Simulation summary

## Bi4 Ni3 Pr3 in I4̄3d
PBE results
cell length a: 9.910 Å

## monoclinic GaAlO₃
PBE results
lowest optical phonon frequency at Γ (imaginary shown as negative): 122.3 cm^-1

## KF in Fm-3m
PBE0@PBE results
calculated direct gap Eg,dir: 9.180 eV
experiment: band gap = 10.7 eV (rocksalt)

## Mo1 O12 Re2 Se1 in P4mm
SevenNet-0 (machine-learned potential) results
volume: 15.2 Å³ per atom

## high-temperature Ru₂Ge₃, (001) in-plane biaxial strain of -0.75%
LDA results
direction-averaged hole mass mh (harmonic mean): 0.260 m_e
strain energy: 2.011 meV/atom
avg. in-plane stress (+ = tension): -2.696 GPa

## ordered Ge₀.₂₅Sn₀.₇₅O, 2D sheet
HSE06@PBE results
E_vac − E_VBM: 6.11 eV

## Ag3 Cu2 Ni1 Sn2 in Amm2
PET-OMat-S (machine-learned potential) results
formation energy per atom: 0.05 eV per atom

## Br6 Cd1 Rb2 Sn1 in P4/mmm
PBE results
D(E) averaged from about 0.2 eV below to about 0.2 eV above EF: 0.009 states/eV per atom

## MoFeCo3Cu3 in P-4m2
MACE-MPA-0 (machine-learned potential) results
lowest optical phonon frequency at Γ (imaginary shown as negative): 113.6 cm^-1

## berlinite aluminum phosphate in P3₁21
PBE results
volume: 13.7 Å³ per atom
experiment: volume = 12.88 Å³/atom (298 K, diffraction)

## Fe1 N1 Na1 in P6₃mc, (101̄0) in-plane biaxial strain of +1%
PBE results
lowest optical phonon frequency at Γ (imaginary shown as negative): 49.64 cm^-1

## Cd2AsCl in P3m1, -2% uniaxial strain along [0001]
PBEsol results
strain energy: 1.229 meV/atom
longitudinal stress in uniaxial tension (+) or compression (−): -0.490 GPa